First-principles data

DFT-r2SCAN gives Co3W (space group P-6m2, No. 187) (remark: doubtful) a volume of 12.3 Å³ per atom. In experiments on Co3W (P63/mmc), the volume is 11.69 Å³/atom (diffraction). DFT-PBEsol gives NiMoNb2Ti2 (space group P4mm, No. 99) (+1.5% isotropic strain within the (110) plane) a volume of 15.6 Å³ per atom. DFT-r2SCAN predicts that MgGeO3 (space group R32, No. 155) has a volume of 9.6 Å³ per atom. Measurements on MgGeO3 (C2/c) find a volume of 10.88 Å³/atom (293 K, diffraction). DFT-PBEsol predicts that PbBa (space group P63/mmc, No. 194) has a volume of 43.8 Å³ per atom. DFT-r2SCAN gives AlTi2C MAX phase a volume of 13.9 Å³ per atom. DFT (LDA) predicts that Fe2Si (space group P-3m1, No. 164) (+0.8% axial strain in the [0001] direction) has a volume of 10.1 Å³ per atom. DFT-HSE06 gives GaNiPtIr (space group P4/nmm, No. 129) (remark: doubtful) a volume of 13.7 Å³ per atom. BEEF-vdW predicts that TiPt3TeSe7 (space group Cm, No. 8) (+0.8% isotropic strain within the (001) plane) (remark: doubtful: it relaxed to a cell whose proportions differ from the given one's by over 8%) has a volume of 25.8 Å³ per atom. MACE-MPA-0 (machine-learned potential) predicts that Au3Cu3Ni2 (space group P2/m, No. 10) has a volume of 14.3 Å³ per atom. DFT-HSE06 gives Al3Ga3InAs7 (space group R3m, No. 160) (-0.75% isotropic strain within the (0001) plane) a volume of 23.4 Å³ per atom. SevenNet-l3i5+D3(BJ) (machine-learned potential) gives Rb3NbO4 (space group I-42m) (+3% biaxial strain in the (100) plane) a volume of 24.7 Å³ per atom. PET-OMat-S (machine-learned potential) gives Ni4W (space group I4/m, No. 87) a volume of 11.7 Å³ per atom. Measurements on it find a volume of 11.67 Å³/atom (diffraction). DFT-r2SCAN gives AgLuP2 (space group P4/nmm, No. 129) a volume of 18.0 Å³ per atom. DFT-PBEsol predicts that Pb3S2Se (space group P63/mmc) has a volume of 32.4 Å³ per atom. DFT-PBEsol gives Al4AgCuNi6 (space group I4/mmm, No. 139) a volume of 11.9 Å³ per atom. DFT-PBEsol predicts that Bi2SSe2 (space group C2/m, No. 12) has a volume of 29.1 Å³ per atom. BLYP predicts that MgIn2GeN4 (space group I-42m) has a volume of 14.8 Å³ per atom. DFT-HSE06 predicts that Al5AuMoTa (space group Pmm2, No. 25) (-0.5% isotropic strain within the (100) plane) has a volume of 15.4 Å³ per atom. PET-OMat-S+D3(BJ) (machine-learned potential) gives Sr2SeI2 (space group P-3m1, No. 164) a volume of 38.0 Å³ per atom. DFT-PBEsol gives MoNb2Al (space group Immm, No. 71) a volume of 16.5 Å³ per atom. SevenNet-l3i5 (machine-learned potential) gives Fe4MnV5 (space group P4/mmm, No. 123) a volume of 12.0 Å³ per atom. DFT-r2SCAN gives ScWMo4 (space group C2/m) (-1% uniaxial strain along [001]) a volume of 16.2 Å³ per atom. Stillinger-Weber (force field) predicts that ordered CdS0.75Se0.25 (space group Pmn21, No. 31) has a volume of 25.5 Å³ per atom. DFT-PBEsol predicts that Cs3O4F (space group I4/mmm) (at 4 GPa) has a volume of 20.5 Å³ per atom. rev-vdW-DF2 predicts that Ga7InSe5S3 (space group P3m1, No. 156) (at p = 4.5 GPa) has a volume of 21.9 Å³ per atom. DFT-r2SCAN gives Ag2ZnGa2S5 (space group Cm) (-1.5% biaxial strain in the (001) plane) a volume of 20.8 Å³ per atom. DFT-PBEsol gives BaAs (space group P-6m2, No. 187) a volume of 34.8 Å³ per atom. SevenNet-0 (machine-learned potential) gives SnRh6Mo (space group P4/mmm, No. 123) (-2% isotropic strain within the (001) plane) a volume of 14.9 Å³ per atom. EAM (force field) gives Pd2Co3Ni2 (space group R3m) (-3% biaxial strain in the (11-20) plane) a volume of 12.0 Å³ per atom. DFT-PBEsol predicts that Al2V (space group I4/mmm, No. 139) (remark: not the ground state) has a volume of 14.5 Å³ per atom. DFT-r2SCAN gives Ga2Al3AsSb4 (space group Cm) (-1% uniaxial strain along [010]) a volume of 27.8 Å³ per atom. PET-OMAD-S+D3(BJ) (machine-learned potential) predicts that WSSe (space group P-3m1, No. 164) has a volume of 17.7 Å³ per atom.